Computed values

r²SCAN+SOC predicts that BaZn<sub>2</sub>GaSn in I4mm has a volume per atom of 23.8 A^3/atom. r2SCAN gives HfPd in P2<sub>1</sub>/m a volume per atom of 18.5 A^3/atom. PET-OMat-S+D3(BJ) (machine-learned potential) gives WSSe in R3m (at 2 GPa) a volume per atom of 18.0 A^3/atom. MACE-MPA-0 (machine-learned potential) gives RuRhZnSn in F-43m a volume per atom of 15.3 A^3/atom. rVV10 predicts that TiSnS<sub>2</sub>Se<sub>2</sub> in P-3m1 (at 6 GPa) has a volume per atom of 20.6 A^3/atom. OFR2 gives InPbSb2 in R-3m a volume per atom of 29.0 A^3/atom. r2SCAN predicts that CrAg3Te4 in P-43m has a volume per atom of 33.7 A^3/atom. MACE-MPA-0 (machine-learned potential) gives W2Ti in Cmmm a volume per atom of 16.0 A^3/atom. r2SCAN predicts that Sn<sub>2</sub>GeSi<sub>5</sub> in P-42m (uniaxial strain ∥ [110]: +3%) has a volume per atom of 24.2 A^3/atom. MACE-MPA-0 (machine-learned potential) gives Mg<sub>2</sub>CoO<sub>3</sub> in P-3m1 a volume per atom of 9.9 A^3/atom. r2SCAN gives BeAl<sub>2</sub>TeSe<sub>3</sub> in P1 a volume per atom of 24.1 A^3/atom. MACE-MPA-0 (machine-learned potential) gives ZrSe<sub>2</sub> in Pbca a volume per atom of 23.1 A^3/atom. r2SCAN predicts that Zr<sub>2</sub>Si<sub>3</sub>C<sub>5</sub> in I-4m2 has a volume per atom of 12.6 A^3/atom. N12 gives Ag2CdVTe4 in I-42m (-1% uniaxial strain along [001]) a volume per atom of 31.0 A^3/atom. PBEsol gives Ag<sub>3</sub>H<sub>2</sub>F in Immm (at 1.5 GPa) a volume per atom of 11.4 A^3/atom. MACE-MPA-0+D3(BJ) (machine-learned potential) predicts that alpha-N in Pa-3 (at 2 GPa) has a volume per atom of 18.4 A^3/atom. r2SCAN predicts that Ti3Zn2Ga in P-3m1 has a volume per atom of 15.3 A^3/atom. LAK gives MgCdS2 in P3m1 a volume per atom of 24.6 A^3/atom. r2SCAN predicts that SiGe5 in P63mc has a volume per atom of 22.3 A^3/atom. HSE06 gives CaScCu<sub>2</sub>Pb<sub>2</sub> in P-3m1 a volume per atom of 22.4 A^3/atom. PBEsol gives Sr4SeTe3 in Cmmm a volume per atom of 34.5 A^3/atom. r2SCAN gives Be<sub>2</sub>Si<sub>2</sub>PBi<sub>3</sub> in C2 a volume per atom of 24.1 A^3/atom. HSE06 predicts that Sr<sub>2</sub>CaRuS<sub>6</sub> in I4/m has a volume per atom of 22.2 A^3/atom. LDA gives SrS<sub>2</sub> in I4/mcm a volume per atom of 22.4 A^3/atom. r²SCAN+D3(BJ)-ATM predicts that Ga<sub>2</sub>AlNAs<sub>2</sub> in Cm has a volume per atom of 18.7 A^3/atom. SevenNet-0 (machine-learned potential) predicts that Sb<sub>2</sub>TlO<sub>4</sub>F in C2/m has a volume per atom of 14.8 A^3/atom. optB88-vdW gives Zn4O3S in I-42m (at 4 GPa) a volume per atom of 13.6 A^3/atom. In the lab, CdO (Fm-3m) shows a volume of 12.94 Å³/atom (diffraction). r2SCAN gives B1 CdO a volume per atom of 13.0 A^3/atom. r2SCAN gives RbGaBr<sub>2</sub>Cl in P-1 a volume per atom of 35.4 A^3/atom. SevenNet-0 (machine-learned potential) predicts that Ca<sub>3</sub>Cd<sub>2</sub>P<sub>4</sub> in C2/m has a volume per atom of 22.7 A^3/atom. TM predicts that TiTaCo<sub>2</sub>Si<sub>2</sub> in Amm2 has a volume per atom of 12.9 A^3/atom. PBEsol predicts that Al<sub>2</sub>In<sub>2</sub>PAsSb<sub>2</sub> in Cm (uniaxial strain ∥ [100]: -1.5%) has a volume per atom of 27.5 A^3/atom.